Calculations on monoclinic LuBi3O6 (Pc) with r2SCAN yield a density of 9.57 g/cm³ and a cohesive energy of 4.70 eV/atom. With r2SCAN+rVV10, we obtain for In4AsP3 (P-43m) a density of 4.98 g/cm³, an energy above competing phases of 4 meV/atom and a cohesive energy of 3.39 eV/atom. With HSE06, we obtain for rhombohedral MgTe (R-3m) a calculated least direct gap of 2.55 eV. In experiments on MgTe (F-43m), the band gap is 3.6 eV. Calculations on trigonal AgCuP2S2 (P31) with r2SCAN yield a density of 4.37 g/cm³, an energy above competing phases of 35 meV/atom and a cohesive energy of 3.46 eV/atom.